formula & space group & theory & volume per atom [Å³ per atom] & experiment \\
\hline
copper silicide Cu$_{15}$Si$_{4}$ & I$\bar{4}$3d & DFT (r2SCAN) & 11.7 & volume = 11.99 Å³/atom (diffraction) \\
tantalum iron boride Ta$_{2}$FeB$_{2}$ & Immm & DFT (r2SCAN) & 11.2 & - \\
CoIn$_{5}$ intermetallic & I4/mcm & DFT (r2SCAN) & 22.1 & - \\
V$_{2}$FeRh intermetallic & Pmma & DFT (r2SCAN) & 13.3 & - \\
sodium lithium rhodium fluoride NaLiRhF$_{5}$ & C2/c & DFT (r2SCAN) & 12.3 & - \\
calcium silver zinc germanide CaAgZnGe$_{2}$ & I$\bar{4}$m2 & DFT (r2SCAN) & 19.7 & - \\
Ca3Ag2Ga & P4/mmm & DFT (r2SCAN) & 24.8 & - \\
rubidium palladium plutonium oxide Rb$_{2}$PdPu$_{3}$O$_{12}$ & C2/m & DFT (r2SCAN) & 17.2 & - \\
C12H16B2CaO6 & P-1 & r²SCAN+rVV10 & 9.0 & - \\
Tl3Bi2AsTe6 & C2/m & r²SCAN+rVV10 & 33.2 & - \\
Mg$_{3}$Bi$_{2}$ intermetallic & R$\bar{3}$c & r²SCAN+rVV10 & 28.5 & - \\
zirconium bromide ZrBr$_{4}$ & C2/c & r²SCAN+rVV10 & 32.1 & - \\
Y$_{4}$ScAg$_{5}$ intermetallic & P4/mmm & DFT (r2SCAN) & 23.0 & - \\
potassium dysprosium bismuth selenide K$_{3}$DyBi$_{2}$Se$_{6}$ & C2/m & r²SCAN+rVV10 & 29.4 & - \\
Zn$_{2}$PuLaAs$_{2}$O$_{2}$ & P4mm & DFT (r2SCAN) & 18.5 & - \\
thallium uranium tin telluride Tl$_{2}$U$_{2}$SnTe$_{6}$ & C2/m & r²SCAN+rVV10 & 37.2 & - \\